First-principles data

Ti2HfN3 (space group P-3m1) / vdW-DF-cx (remark: doubtful: it includes the strain energy of another functional's geometry) / enthalpy of formation: -2.17 eV per atom
Li2Mn3BiO8 (space group R-3m) / DFT-r2SCAN / net spin moment: 0.00 μ_B/atom
Sn2GeSi3N8 (space group Pm), -3% biaxial strain in the (001) plane, other dimensions held / DFT-PBEsol / mean in-plane stress σ∥ (positive = tensile): -10.80 GPa
NiCo2Si6 (space group P-3m1), +3.6% shear strain between [1-100] and [11-20] / DFT-PBE / average nearest-neighbour interatomic distance: 2.298 angstrom / smallest first-neighbour distance of silicon: 2.284 angstrom / maximum first-shell bond length around silicon: 2.734 angstrom
CdBaF4 (space group R-3m) / DFT-PBEsol / electron effective mass: 0.52 mₑ
MgSiN2 (space group R-3m) / MS2 / computed minimum direct energy gap: 5.777 eV; vs experiment: MgSiN2 (Pna21): smallest direct gap 6.35 eV (film, optical transmittance)
MoWS2Se2, two-dimensional crystal, +1.6% biaxial strain in its plane / GFN1-xTB (tight binding) (remark: without LO-TO splitting) / highest phonon wavenumber at q = 0 (without LO–TO splitting): 395 cm-1
Sn2VS3Se3 (space group P3m1), -2.4% uniaxial strain along [1-100] / PBE+D3(BJ) / V/N: 21.8 A^3/atom
HfTiPb2O6 (space group P4/mmm) / GLLB-SC / hole effective mass (harmonic mean over directions): 0.585 mₑ
wurtzite SiGe / DFT-r2SCAN (remark: doubtful: it includes the strain energy of another functional's geometry) / enthalpy of formation: 0.04 eV per atom
ScGaN2 (space group R-3m), -0.75% uniaxial strain along [0001] / DFT-PBE / electron effective mass: 0.51 mₑ
AlCdTi4C2 (space group P-6m2), -0.8% biaxial strain in the (10-10) plane / DFT-PBEsol / unit-cell edge length c: 13.89 angstrom / ρ: 5.289 g cm⁻³ / average nearest-neighbour interatomic distance: 2.294 angstrom / smallest first-neighbour distance of cadmium: 3.005 angstrom / maximum first-shell bond length around cadmium: 3.053 angstrom / (10-10) out-of-plane strain: 0.392 %
GeSiO4 (space group I41md) / WC / hole effective mass (harmonic mean over directions): 1.261 mₑ
PtMn (space group P4/mmm) / DFT-PBEsol (remark: not the ground state) / cell parameter a: 2.865 angstrom / unit-cell edge length c: 3.520 angstrom / ρ: 14.37 g cm⁻³ / average nearest-neighbour interatomic distance: 2.684 angstrom / smallest first-neighbour distance of manganese: 2.684 angstrom / maximum first-shell bond length around manganese: 2.865 angstrom; vs experiment: a = 2.83, c = 3.665 Å (L1_0, primitive tetragonal cell)
WZrS4 (space group P-6m2) / PBE+D3(BJ) / ρ: 5.769 g cm⁻³ / average nearest-neighbour interatomic distance: 2.485 angstrom / cell parameter a: 3.332 angstrom / unit-cell edge length c: 12.07 angstrom / average distance from the W site to its 6 nearest neighbors: 2.447 angstrom
VMo3S8 (space group Imm2), +1% uniaxial strain along [001] / DFT (LDA) / electronic density of states near the Fermi level (within about 0.4 eV): 0.233 states/eV per atom / strain energy Es: 1.159 meV per atom / σ_uniaxial (tensile > 0): 2.211 GPa
ZnHgS2 (space group P3m1), +1.6% uniaxial strain along [0001] / PW91 / min. optical phonon freq. at Γ (imag. as negative): 37.91 cm-1
ZnCd2S2Se (space group P3m1), +2.25% shear strain between [0001] and [1-100] / GLLB-SC / computed band-gap energy: 1.49 eV
TaLiO3 (space group Cmcm), -1% biaxial strain in the (100) plane / DFT-PBEsol / min. optical phonon freq. at Γ (imag. as negative): 68.06 cm-1
Cd4Se3S (space group P-43m) / DFT-PBEsol / computed band-gap energy: 0.45 eV
MoSSe (space group P-6m2), -1% uniaxial strain along [0001] / PBE0@PBE / computed band-gap energy: 1.79 eV; vs experiment: MoSSe (Janus 1H monolayer, P3m1): optical gap 1.75 eV (monolayer, 77 K, photoluminescence)
TaScGe4 (space group F222), +1.6% uniaxial strain along [100] / DFT-PBE / V/N: 17.4 A^3/atom
Mo4S5SeTe2 (space group P3m1) / PBE+D3(BJ) / enthalpy of formation: -0.75 eV per atom
RbO3Br (space group R3m), on the lattice of CsO3Br / DFT-PBEsol (remark: without LO-TO splitting) / highest phonon wavenumber at q = 0 (without LO–TO splitting): 778 cm-1